Simulation summary

antifluorite potassium hexabromorhenate by DFT-PBE (remark: not the ground state) => V/N 34 Å3/atom; vs measured: volume = 31.65 Å³/atom (diffraction)
CrFe₂As₆ [P2/m] by DFT-PBE => lattice parameter along the a axis 5.388 Å, cell length b 2.898 Å, c-axis lattice parameter 18.35 Å, cell angle beta (conventional cell) 90.10 deg
BaSrIn4Bi4 [P-3m1] by PET-OMat-S (machine-learned potential) => enthalpy of formation -0.3 eV per atom
AlIn₃P₄ [P-43m], +2% uniaxial strain along [110] by DFT-PBEsol => lowest zone-center optical phonon frequency (negative if imaginary) 64.88 cm^-1
α-cristobalite silica by BKS (force field) => V/N 13 Å3/atom; vs measured: volume = 14.11 Å³/atom (10 K, diffraction)
YCo₅ [P6/mmm], -1% biaxial strain in the (0001) plane by DFT (LDA) => total magnetic moment per atom 1.1 Bohr magnetons per atom; vs measured: unstrained YCo5 (CaCu5 type, P6/mmm): saturation moment per atom = 1.37 μB (1.4 K)
sulfur (S) [P3₁21] by RPBE+D3 (remark: doubtful: it relaxed to a cell whose proportions differ from the given one's by over 8%) => V/N 27 Å3/atom; vs measured: S (Fddd): volume = 26.15 Å³/atom (293 K, diffraction)
InGaAsSb [Cm], +1% biaxial strain in the (010) plane by DFT-PBEsol => energy relative to the unstrained structure 2.068 meV per atom, half-trace of the in-plane stress tensor (compression negative) 1.060 GPa
Hg₅S₂Se₂Te [C222] by PET-OMat-S (machine-learned potential) => transverse elastic wave velocity in the polycrystal 1.412 km s⁻¹, Debye characteristic temperature from elastic data 151.3 K
TaNbN2 [Imm2] by PW91 => enthalpy of formation -1.4 eV per atom
rutile-type zirconia by MACE-MPA-0 (machine-learned potential) => V/N 13 Å3/atom; vs measured: ZrO2 (P21/c): volume = 11.74 Å³/atom (diffraction)
NiCu₉ [P-6m2], -2% uniaxial strain along [11-20] by DFT-PBEsol (remark: doubtful) => energy relative to the unstrained structure 3.563 meV per atom
CoAg₂Cu [Pmm2], +3% biaxial strain in the (001) plane by DFT-PBEsol => V/N 14 Å3/atom
H₂CuSiO₄ [Pm] by r²SCAN+D3(BJ) => largest atomic spin magnetic moment 0.650 μB
MoSi [P213] by DFT (LDA) => density of states N(E) averaged over approximately EF ± 0.2 eV 0.690 states/eV per atom
tetragonal yttrium dicarbide, +3% biaxial strain in the (100) plane by DFT (LDA) => density of states N(E) averaged over approximately EF ± 0.2 eV 0.278 states/eV per atom, average vF 8.792 10⁵ m/s